PBE gives Zr₂Ti₂NbN₅ (010) (No. 71) (film thickness 6.6 Å) an E_vac − EF of 2.57 eV.
PBE gives the (111) surface of Cu (Fm-3m) (10.3 Å film) an E_vac − EF of 4.80 eV. Experiment gives it a work function of 4.86 eV (single crystal, (111) face, photoelectric).
PBEsol gives an ultrathin sheet of 3R-tantalum(IV) selenide (2 layers thick) an E_vac − EF of 5.48 eV. In the lab, TaSe2 (P63/mmc) shows a work function of 5.5 eV (film, 4 layers, in-situ ultraviolet photoemission).
r²SCAN gives an ultrathin sheet of Mo₄SSeTe₆ (remark: doubtful) an E_vac − EF of 4.88 eV.